crystal & space group & case & method & remark & result & measured \\
\hline
trigonal Hg$_{3}$SnSTe$_{3}$ & P3m1 & - & DFT-r2SCAN & - & formation energy -0.2 eV per atom & - \\
cubic CoAu$_{7}$ & Fm$\bar{3}$m & on the lattice of Ir7Co & WC & - & density of states within about 0.2 eV of the Fermi level 0.828 states/eV per atom; spin polarisation near the Fermi level -63.38 %; largest spin moment on one atom 1.279 μB & - \\
RhTeBr & R3m & - & DFT-HSE06 & - & electron effective mass 0.56 electron masses & - \\
tetragonal SnPt$_{4}$Sr$_{2}$GeSi$_{2}$ & P$\bar{4}$m2 & at 4 GPa & PET-MAD-S 1.6 (machine-learned potential) & - & volume 19 Å³ per atom & - \\
rhombohedral HgCa$_{4}$Se$_{5}$ & R$\bar{3}$m & - & DFT-HSE06 & - & calculated smallest direct gap 2.387 eV & - \\
tetragonal SnCd$_{3}$S$_{3}$Se & P4/mmm & - & DFT-PBEsol & - & reflectance at 589 nm 43.43 %; refractive index at 589 nm 3.497; extinction coefficient at 589 nm 2.123; refractive index at 193 nm 1.305; extinction coefficient at 193 nm 1.826 & - \\
AuCu2AsSe4 & P-42m & - & PET-OMAD-S (machine-learned potential) & - & volume 20 Å³ per atom & - \\
Cd2Hg2SeTe3 & P3m1 & - & MACE-MPA-0 (machine-learned potential) & - & elastic constant C44 10.41 GPa; Poisson's ratio (Hill average) 0.343; longitudinal speed of sound in a polycrystal 2.828 km/s; transverse speed of sound in a polycrystal 1.383 km/s; elastic Debye temperature 140.8 K & - \\
trigonal TiGe$_{2}$O$_{6}$ & P$\bar{3}$1m & - & DFT-r2SCAN & - & formation energy -2.3 eV per atom & - \\
rhombohedral AuRb$_{2}$Cs$_{3}$SbAs & R3m & - & DFT-PBEsol & - & hole mass (harmonic mean over directions) 0.861 m_e & - \\
cubic AuNi$_{3}$C & Pm$\bar{3}$m & - & DFT-HSE06 & doubtful: it includes the strain energy of another functional's geometry & formation energy 0.2 eV per atom & - \\
tetragonal WTiRb$_{2}$N$_{4}$ & I$\bar{4}$ & +2% biaxial strain in the (001) plane & PET-OMat-S (machine-learned potential) & - & volume 20 Å³ per atom & - \\
MoMnFeGa & P-43m & - & r²SCAN-L & - & calculated band gap 0.0 eV & - \\
CdIn2O4 & P-42m & - & DFT-r2SCAN & - & calculated smallest direct gap 1.138 eV & - \\
BiSb$_{3}$SeTe$_{5}$ & - & freestanding sheet, +2% uniaxial strain in its plane, at right angles to a shortest lattice vector & DFT-PBEsol & doubtful & electron affinity 4.5 eV & - \\
4H-ZnS & P63mc & - & Stillinger-Weber (force field) & - & volume 20 Å³ per atom & volume 19.81 Å³/atom (4-layer polytype, diffraction) \\
Sr2GeO4 & Ama2 & - & rigid-ion Morse (force field) & - & volume 16 Å³ per atom & - \\
tetragonal YSc$_{4}$N$_{5}$ & I4/m & - & DFT-PBEsol & - & formation energy -2.0 eV per atom & - \\
Sc2GeSe & Cmcm & - & SOGGA11 & - & formation energy -1.4 eV per atom & - \\
hexagonal AuCeGe & P6$_{3}$mc & -0.8% biaxial strain in the (11-20) plane & DFT-PBEsol & - & spin polarisation near the Fermi level 86.22 %; largest spin moment on one atom 0.801 μB; energy relative to the unstrained cell 1.520 meV/atom; mean in-plane stress, positive in tension -1.195 GPa & unstrained AuCeGe (P63mc): ordered moment 1.05 μB (for Ce, 1.5 K, neutron powder diffraction) \\
triclinic Ga$_{3}$AlCu$_{4}$O$_{8}$ & P1 & - & DFT-HSE06 & - & calculated smallest direct gap 1.491 eV & - \\
rhombohedral Sn$_{4}$Pd$_{3}$ & R$\bar{3}$m & - & PET-MAD-S 1.6 (machine-learned potential) & - & formation energy -0.4 eV per atom & - \\
niobium gallium carbide MAX phase & - & -0.5% uniaxial strain along [0001] & DFT-HSE06 & - & calculated band gap 0.0 eV & - \\
tetragonal lead zirconate titanate 50/50 (Pb$_{2}$ZrTiO$_{6}$) & P4/mmm & - & DFT-PBEsol & - & hole mass (harmonic mean over directions) 0.433 m_e & - \\
tetragonal CoRuZr$_{4}$ & I422 & - & DFT-r2SCAN & - & formation energy -0.3 eV per atom & - \\
orthorhombic Ir$_{2}$La$_{2}$MgLiSi$_{4}$ & C222 & - & DFT-PBEsol & - & formation energy -0.7 eV per atom & - \\
AuHg$_{2}$GaTe$_{4}$ & I$\bar{4}$, no. 82 & - & MACE-MPA-0 (machine-learned potential) & - & elastic constant C44 19.10 GPa; Poisson's ratio (Hill average) 0.345; longitudinal speed of sound in a polycrystal 2.777 km/s; transverse speed of sound in a polycrystal 1.352 km/s; elastic Debye temperature 139.2 K & - \\
trigonal AgNiB$_{2}$F$_{8}$ & P$\bar{3}$m1 & - & vdW-DF-C09 & - & calculated band gap 0.0 eV & - \\
trigonal carborundum (SiC) & P3m1 & +1% uniaxial strain along [1-100] & GFN1-xTB (tight binding) & - & volume 11 Å³ per atom & unstrained SiC (24-layer polytype, R3m): volume 10.37 Å³/atom (diffraction) \\
tetragonal ZnBeTe$_{2}$ & P$\bar{4}$m2 & +0.75% biaxial strain in the (001) plane & PET-OMat-S+D3(BJ) (machine-learned potential) & - & volume 25 Å³ per atom & - \\
trigonal NbScN$_{2}$ & P3m1 & - & DFT-PBEsol & - & volume 11 Å³ per atom & - \\
triclinic tetrathiafulvalene (C$_{6}$H$_{4}$S$_{4}$) & - & at 0.5 GPa & CHGNet 0.3.0+D3(BJ) (machine-learned potential) & - & volume 13 Å³ per atom & C6H4S4 (P-1) at ambient pressure: volume 14.46 Å³/atom (100 K, diffraction) \\